When Pt$_5$AuP [P4/mmm, no. 123] is calculated with AM05, the mean atomic volume is 15.2 Å3/atom.
We ran MACE-MPA-0 (machine-learned potential) on FeCu2Zn [P4/mmm] and found that its mean atomic volume is 12.5 Å3/atom.
We ran PBEsol0+SOC on ScAsO$_3$ [R3m, no. 160] and found that its mean atomic volume is 14.1 Å3/atom.
When Mo$_2$CrRuN$_4$ [P$\bar{3}$m1, no. 164] (9% unlike-species pairs, P$\bar{3}$m1 ordering) is calculated with PET-OMat-S (machine-learned potential), the mean atomic volume is 9.8 Å3/atom.
When TaNb$_7$ [I4/mmm, no. 139] is calculated with HSE06, the mean atomic volume is 17.9 Å3/atom.
We ran r2SCAN on Sc$_4$TeSe$_5$ [C2, no. 5] (uniaxial strain ε = +2.4% along [100]) and found that its mean atomic volume is 25.6 Å3/atom.
When HfTa3Mo4 [P4/mmm] is calculated with PET-OMat-S (machine-learned potential), the mean atomic volume is 17.2 Å3/atom.
We ran LAK on ZrCd$_3$ [Pm$\bar{3}$m, no. 221] and found that its mean atomic volume is 22.8 Å3/atom. Experiment gives ZrCd3 (P4/mmm) a volume of 20.99 Å³/atom (diffraction).
We ran rVV10 on C$_5$H$_{13}$Cl$_3$N$_2$Mg [P2$_1$, no. 4] and found that its mean atomic volume is 11.0 Å3/atom.
We ran PBEsol on CsScZnF$_6$ [P312, no. 149] and found that its mean atomic volume is 18.4 Å3/atom.
We ran r2SCAN on Sr$_2$RuBiO$_6$ [Fm$\bar{3}$m, no. 225] and found that its mean atomic volume is 14.7 Å3/atom.
We ran r2SCAN+D3(BJ) on C4N5S3 [P-1] and found that its mean atomic volume is 13.5 Å3/atom. As measured, it has a volume of 13.91 Å³/atom (293 K, diffraction).
We ran mBEEF on Li$_4$IrAuIn$_2$ [P$\bar{6}$m2, no. 187] and found that its mean atomic volume is 17.5 Å3/atom.
We ran vdW-DF-cx on ZrPd$_2$In [P4/mmm, no. 123] and found that its mean atomic volume is 18.2 Å3/atom.
When Ba$_2$Sr$_2$SnGeS$_8$ [Pm, no. 6] is calculated with HSE06, the mean atomic volume is 27.9 Å3/atom.
When HfTiNbSn [P4mm] is calculated with HSE12, the mean atomic volume is 19.4 Å3/atom.